First-principles data

Q: What does DFT-LDA give for GeS₆Sn₂ [P3̄m1]?
A: The m_e* is 0.46 m0.

Q: What does DFT-LDA give for FeNi₅As (iron nickel arsenide) [P4/mmm] (at 7.5 GPa)?
A: The volume per atom is 11.0 Å^3/atom.

Task: estimate the r2SCAN meta-GGA result for δ-NbNi₃ (-3% [100] uniaxial strain).
Answer: distance from nickel to the furthest atom in its first coordination sphere 2.737 Å and average strain perpendicular to the loading direction 0.927 %

Task: estimate the DFT-LDA result for InOP [C2/m].
Answer: m_e* 0.22 m0

Q: What does optB88-vdW give for S [Cmme] (remark: doubtful)?
A: The m_h* (harmonic average over directions) is 0.503 m0.

Task: estimate the PET-MAD-S 1.6 (machine-learned potential) result for Ca2MgAg4Cd3 [P-4m2] (remark: without LO-TO splitting).
Answer: highest optical phonon frequency at Γ 218 cm^-1

Task: estimate the PET-OMat-S (machine-learned potential) result for Co₆In₂SnSb (cobalt indium tin antimonide) [P6̄m2].
Answer: K_0 121 GPa

Q: What does PBEsol+DMFT give for CaCoGe [P4/nmm] (at 6 GPa)?
A: The largest paramagnetic-state d-shell local moment at long times is 0.184 μ_B, the largest instantaneous d-shell magnetic moment is 1.387 μ_B and the effective mass enhancement is 1.240.

Task: estimate the LDA (VWN) result for Zr₃InN₂ (zirconium indium nitride) [P6₃/mmc].
Answer: density of states N(E) averaged over approximately E_F ± 0.4 eV 0.499 states/eV per atom

Q: What does DFT-LDA give for Ti₂TaMoC₃ (titanium tantalum molybdenum carbide) [P1̄] (60% unlike-species pairs, P1̄ ordering) (remark: doubtful: it includes the strain energy of another functional's geometry)?
A: The ΔH_f is -0.69 eV/atom.

Task: estimate the r2SCAN meta-GGA result for CaPdP (calcium palladium phosphide) [P6₃/mmc] ((101̄0) in-plane biaxial strain of +1%).
Answer: density of states N(E) averaged over approximately E_F ± 0.2 eV 0.560 states/eV per atom, E_strained − E_unstrained 1.640 meV/atom and half-trace of the in-plane stress tensor (compression negative) 1.386 GPa

Q: What does r2SCAN meta-GGA give for IrCuAl2 [Cmme] (-1.6% uniaxial strain along [010])?
A: The density of states N(E) averaged over approximately E_F ± 0.2 eV is 0.079 states/eV per atom, the E_strained − E_unstrained is 3.348 meV/atom and the applied uniaxial stress (σ > 0 for tension) is -5.080 GPa.

Task: estimate the SCAN+rVV10 result for FePt₄Zn intermetallic [P4/mmm] ((001) in-plane biaxial strain of -1.5%).
Answer: magnetic moment per atom 0.62 μB per atom

Task: estimate the r²SCAN+D3(BJ) result for SSe₂ [P2₁] (under biaxial strain of -3.6% in the (001) plane, other dimensions fixed) (remark: doubtful).
Answer: m_e* 0.38 m0

Q: What does GGA-PBEsol give for In₂AlN₃ (indium aluminum nitride) [Cm]?
A: The volume per atom is 13.7 Å^3/atom.

Task: estimate the sX-LDA result for Te [R3̄].
Answer: calculated E_g^dir 1.216 eV
Experiment gives Te (P3121) a band gap of 0.33 eV.